Calculated properties

Compound & Space group & System & Method & Remark & Result & experiment \\
\hline
MgO & Fm-3m & on the r2SCAN structure & DD-r2SCANH & - & calculated smallest direct band-gap energy E$_{g}$,dir 8.63 eV & band gap = 7.8 eV (direct) \\
alpha-bismuth triborate & - & - & revPBE & it relaxed far from the starting structure & clamped-ion dielectric permittivity ε(∞) 3.25 & electronic permittivity = 3.3 (monoclinic, single crystal, along c, 300 K, polarized IR reflectivity) \\
orthorhombic yttrium barium copper oxide & - & - & HSEsol & - & m$_{spin}$(Cu) 0.64 μ_B & - \\
TmPO4 & I41/amd & - & revPBE+D3 & - & cell volume per atom 11.6 Å3/atom & volume = 11.62 Å³/atom (diffraction) \\
cubic strontium fluoride & - & - & AM05 & - & cell volume per atom 16.2 Å3/atom & volume = 15.54 Å³/atom (diffraction) \\
Ti3O5(OH)2 & C2/m & - & vdW-DF2 & - & enthalpy of formation -2.70 eV per atom & - \\
tetragonal HfAu & P4/nmm, No. 129 & - & PBE+D3 & - & unit-cell edge length a 3.474 Å; c 6.307 Å & a = 3.46 Å (TiCu type (B11)) \\
CrB-type ZrPt & - & - & HSEsol & - & cell volume per atom 18.6 Å3/atom & ZrPt (Pm-3m): volume = 18.13 Å³/atom (diffraction) \\
rocksalt ytterbium monosulfide & - & - & rVV10 & - & elastic stiffness c33 169 GPa; elastic stiffness c44 37.6 GPa; elastic stiffness c66 37.6 GPa & - \\
fluorapatite (calcium fluoride phosphate) & - & - & vdW-DF2 & - & unit-cell edge length a 9.572 Å; c 6.948 Å & a = 9.367, c = 6.884 Å (fluorapatite, synthetic) \\
α-titanium & P6$_{3}$/mmc, No. 194 & - & DFT-PBE & - & cell volume per atom 17.4 Å3/atom & volume = 17.66 Å³/atom (diffraction) \\
hexagonal BaMnO$_{3}$ (barium manganite) & P6$_{3}$mc, No. 186 & - & r2SCAN0 & - & m$_{spin}$(Mn) 2.60 μ_B & BaMnO3 (hexagonal, P63/mmc): ordered moment = 3 μB (for Mn, 1.8 K) \\
alpha-gallium fluoride & - & - & DFT-r2SCAN & - & crystal cohesive energy 4.23 eV per atom & cohesive energy = 4.35 eV per atom (heats of formation) \\
wurtzite aluminum nitride & P6$_{3}$mc, No. 186 & - & revPBE+D3 & - & unit-cell edge length a 3.102 Å; c 4.964 Å & a = 3.11, c = 4.982 Å (fully relaxed) \\
hexagonal Ti$_{2}$AlN & P6$_{3}$/mmc, No. 194 & - & SCAN & - & unit-cell edge length a 2.974 Å; c 13.574 Å & a = 2.991 Å (hexagonal H phase) \\
layered perovskite lanthanum dititanate & P2$_{1}$, No. 4 & - & vdW-DF2 & - & enthalpy of formation -3.69 eV per atom & - \\